DFT results

With DFT (r2SCAN), we obtain for orthorhombic zinc metasilicate in Ibam (uniaxial [100] strain of +1.5%) a CBM effective mass of 0.47 m0.

Calculations on tetragonal ordered Sn₀.₁₂₅Ge₀.₁₂₅Si₀.₇₅ in P-42m (ε = +2.25% along [110], all other strain components zero) with DFT-PBE yield an E_strained − E_unstrained of 5.140 meV atom⁻¹ and a stress along the uniaxial loading direction (positive for tension) of 3.242 GPa.

With DFT-PBE, we obtain for hexagonal Hf₃P₂S₃ in P-62m (+1% equibiaxial strain in (0001), other strain components zero) (remark: doubtful) an E_strained − E_unstrained of 3.614 meV atom⁻¹.

With RPBE, we obtain for trigonal ordered Sn₀.₂Si₀.₈C in P3m1 (remark: doubtful: it includes the strain energy of another functional's geometry) an E_f of 0.1 eV per atom.

Calculations on ScAlO3 in C2/m (on the lattice of GaAlO3) with DFT-PBE yield a CBM effective mass of 1.25 m0.

With PET-MAD-S 1.6 (machine-learned potential), we obtain for orthorhombic Ti₂W₃ in Fmmm an E_f of -0.1 eV per atom.

With DFT (LDA), we obtain for MnFePtNi in Pmm2 (-1.5% biaxial strain in the (001) plane, other dimensions held) a computed E_g of 0.0 eV.

Calculations on antifluorite dimagnesium stannide in Fm-3m with AM05 (remark: doubtful) yield an average DOS within approximately ±0.2 eV of the Fermi level of 0.073 states/eV per atom.

With DFT-PBEsol, we obtain for cubic perovskite CaNbO3 in Pm-3m (remark: without LO-TO splitting) a highest Γ-point phonon frequency of 662 cm-1.

Calculations on Fe2CoPtB4 in Pm with DFT-PBEsol yield a theoretical density of 10.15 g/cm³, an average nearest-neighbor distance of 1.967 Å, a unit-cell edge length a of 3.994 Å, a lattice parameter b of 3.103 Å, a c of 5.400 Å and an angle β between the conventional lattice vectors a and c of 92.24 deg.

With DFT-PBE, we obtain for orthorhombic Cr₂PI in Pmn2₁ an average DOS within approximately ±0.2 eV of the Fermi level of 0.673 states/eV per atom and a highest spin moment of any atom of 3.082 μ_B.

Calculations on monoclinic ordered Mg₀.₅Zn₀.₅O in Cm (uniaxial [010] strain of +1.5%) with BLYP yield a computed E_g of 2.0 eV. In experiments on Mg0.5Zn0.5O (alloy, P63mc), the band gap is 4.5 eV (film).

With DFT (r2SCAN), we obtain for NaBaZrBiO6 in P4/nmm (-1% uniaxial strain along [110]) a CBM effective mass of 0.38 m0.

With PET-MAD-S 1.6 (machine-learned potential), we obtain for Sr2Ag2AsSb in P-6m2 (remark: without LO-TO splitting) a highest Γ-point phonon frequency of 177 cm-1.

With DFT (LDA), we obtain for cubic barium yttrium niobate in Fm-3m an atomic volume of 14 Å3/atom. In the lab, Ba2YNbO6 (Fm-3m) shows a volume of 14.99 Å³/atom (diffraction).

Calculations on orthorhombic BaSrZr₂O₆ in Pmm2 (ε = +3% along [001], all other strain components zero) with PBEsol0 yield a computed E_g of 5.6 eV.